At the HSE06 with spin-orbit coupling where it matters, over all directions level, rhombohedral GaZnPS (R3m, rhombohedral) shows an electron effective mass m* of 0.36 m₀.
At the r2SCAN level, tetragonal Al2AsP (I-42d, tetragonal) (carriers: holes, per-atom: 0.1) shows a r2SCAN Tc for p-type doping of 0.1 holes per atom of 1.1 K, a r2SCAN superconducting transition temperature from anisotropic theory with 0.1 holes per atom of 1.1 K, an EPC constant λ at a p-type doping level of 0.1 holes/atom (r2SCAN) of 0.44 and an Allen–Dynes log-average phonon frequency (0.1 holes/atom, r2SCAN) of 18.3 meV.
According to HSE06, 1T'''-moly disulfide (P31m, trigonal) has a theoretical direct band gap of 1.00 eV.
According to a model fitted to full electron-phonon transport (PBEsol, on bands fitted to HSE06's), rhombohedral HoLiSe2 (R-3m, rhombohedral) (carriers: electrons) has a maximum n-type power factor (direction-averaged, from a model fitted to full matrix elements) of 11 μW/(cm K²).
According to HSE06 with spin-orbit coupling where it matters, over all directions, trigonal GaInCu2O4 (P-3m1, trigonal) has an electron effective mass m* of 0.47 m₀.
According to r2SCAN, with independent particles, hexagonal NbTaN2 (P-6m2, hexagonal) has an imaginary part of the film's refractive index at 365 nm of 2.16 and an optical constant n of the film at a wavelength of 365 nm of 3.82.
At the r2SCAN level, monoclinic Ga2Pd5O8 (C2/m, monoclinic) shows a theoretical bandgap energy of 0.05 eV.
According to r2SCAN, the (011) surface of V3O7F (Pmmn) has an ionization energy of 8.71 eV.
According to r2SCAN+rVV10, tetragonal CdHgAg (I4mm, tetragonal) has a crystal density of 11.84 g/cm3, an E_hull (compound itself excluded from the hull) of 43 meV/atom, an atomisation energy per atom of 1.76 eV per atom and an electronic DOS g(EF) of 0.25 per eV per atom.
At the HSE06 level, cubic Mg6SiO8 (Fm-3m, cubic) shows a theoretical direct band gap of 6.85 eV.
At the HSE06 level, NaMgN (Pnma) shows a theoretical bandgap energy of 1.93 eV.
At the r2SCANh level, trigonal Ti3Bi2O9 (P3c1, trigonal) shows a cell volume per atom of 12.6 Å3/atom.
According to HSE06, intrinsic part, bands filled at 300 K, YPdCu2AuPb (Cm) has a HSE06 SHC of 33 ħ/e S/cm and an unconventional spin Hall conductivity (HSE06, spin polarisation along the spin flow) of 35 ħ/e S/cm.
At the r2SCAN level, monoclinic MgCa2N2 (P21/c, monoclinic) shows a r2SCAN phonon thermal conductivity in the a direction at 300 K from Boltzmann transport theory of 5.65 W/mK, a κ_lat,b (300 K, BTE, r2SCAN) of 7.15 W/mK, a lattice thermal conductivity along the c axis at 300 K (BTE, r2SCAN) of 7.58 W/mK, a Λ50 at 300 K (phonon BTE, r2SCAN) of 56.8 nm, a Tr(κL)/3 of the isotopically pure material at 300 K (BTE, r2SCAN functional) of 6.96 W/mK and a four-phonon scattering rate of heat-carrying phonons normalized to their total rate at 300 K (Boltzmann equation, r2SCAN functional) of 2.7 %.
According to PBE0, monoclinic calcium titanosilicate (C2/c, monoclinic) has a theoretical direct band gap of 5.60 eV, a crystal density of 3.54 g/cm3 and an E_hull (compound itself excluded from the hull) of -17 meV/atom. When CaTiSiO5 (C2/c) is measured, the density is 3.5 g/cm³ (titanite).
According to r2SCAN, orthorhombic rhodium monogermanide (Pnma, orthorhombic) has a cell volume per atom of 15.1 Å3/atom. When it is measured, the volume is 15.01 Å³/atom (diffraction).
According to r2SCAN+rVV10, hexagonal GaInSe2 (P-6m2, hexagonal) has a ΔEf of -0.65 eV per atom.
According to HSE06, tetragonal AlLaN2 (I-42d, tetragonal) has a theoretical direct band gap of 3.39 eV and a theoretical band gap with SOC of 3.17 eV.
According to Boltzmann equation in PET-OMat, on a structure that the potential relaxed and DFT didn't, orthorhombic WYB4 (Pbam, orthorhombic) (temperature: 300) has a ratio of coherences' conductivity κC to total lattice thermal conductivity at 300 K (Boltzmann equation, machine-learned force field) of 0.63 %, a MLIP-BTE ratio of four-phonon to total scattering for heat-conducting modes at T = 300 K of 2.4 %, a thermal-conductivity-weighted median phonon mean free path at 300 K from the BTE with a machine-learning interatomic potential of 174.2 nm, an a-axis lattice thermal conductivity at 300 K (BTE, machine-learned potential) of 32.87 W/mK, a phononic thermal conductivity κph parallel to the crystallographic b axis at 300 K from the BTE with a machine learning potential (MLP) of 32.60 W/mK and a phonon thermal conductivity along the c axis at 300 K from the BTE with an ML potential of 42.95 W/mK.
According to Boltzmann equation in r2SCAN, orthorhombic WTa2Dy2CaN6 (Pnma, orthorhombic) has a r2SCAN BTE coherent share of κ_lat at 300 K of 3.67 % and an average frequency-normalised phonon linewidth at 300 K (Boltzmann transport, r2SCAN) of 0.87 %.
At the r2SCAN+U level, orthorhombic Cu10SrO6 (C222, orthorhombic) shows a r2SCAN+U phonon thermal conductivity in the a direction at 300 K from Boltzmann transport theory of 1.68 W/mK, a κ_lat,b (300 K, BTE, r²SCAN+U) of 1.87 W/mK, a κL along c at 300 K (r2SCAN+U, phonon BTE) of 1.00 W/mK, a largest principal value of the r2SCAN+U BTE lattice thermal conductivity tensor at 300 K of 1.87 W/mK, a MFP above which phonons contribute half of κL at 300 K from the Boltzmann transport equation with r²SCAN+U of 3.7 nm and a κl,avg (300 K, isotopically pure, BTE, r²SCAN+U) of 1.52 W/mK.
According to r2SCAN, triclinic SnGe5Si4 (P1, triclinic) has a lattice thermal conductivity along the most conductive direction at 300 K (BTE, r2SCAN) of 26.63 W/mK.
At the r2SCAN+rVV10 level, rhombohedral silver metaniobate (R3c, rhombohedral) (remark: without LO-TO splitting) shows a maximum zone-center phonon frequency (no LO-TO splitting) of 896 cm-1.
At the r2SCAN level, BaZn13 (Fm-3c) shows a compression modulus of 82 GPa.
At the r2SCAN level, rhombohedral Sc2GeSe (R-3m, rhombohedral) shows a crystal density of 4.80 g/cm3, an E_hull (compound itself excluded from the hull) of 2 meV/atom, an atomisation energy per atom of 5.04 eV per atom and an electronic DOS g(EF) of 0.15 per eV per atom.
According to r2SCAN, a (100) slab of cubic OsZrSb (F-43m, cubic) has a surface energy σ of 1.57 J m⁻².
At the r2SCAN level, a (100) slab of orthorhombic NbSrO3 (Pnma, orthorhombic) shows a surface energy σ of 1.44 J m⁻².
According to r2SCAN, monoclinic SnAl2O5 (C2/c, monoclinic) has a magnetization M of 0.00 μB per atom.
At the r2SCAN level, Fe3Co2Ir3 (R-3m) shows a compression modulus of 236 GPa.
According to r2SCAN, TiRhPt6BeSi (I4mm) has a ΔEf of -0.78 eV per atom.
At the Monte Carlo on r2SCAN's valleys level, triclinic SnIn3MgP5 (P1, triclinic) (bands: r2scan, direction: fastest, kelvin: 300, field: 100, length: 50) shows an electron peak velocity v_peak of 2.04 10⁷ cm/s, a field E at which electron vd reaches 90% of v_max of 12 kV/cm, a field Ep at the maximum of the electron velocity-field characteristic of 17 kV/cm, an electron velocity roll-off from the peak field Ep to 2E_p of 33 %, a drift velocity of electrons in an electric field of 100 kV/cm of 0.76 10⁷ cm/s and an average electron energy at 100 kV/cm of 0.586 eV.
According to r2SCANh, β-strontium carbodiimide has a cell volume per atom of 17.1 Å3/atom. When it is measured, the volume is 17.12 Å³/atom (293 K, diffraction).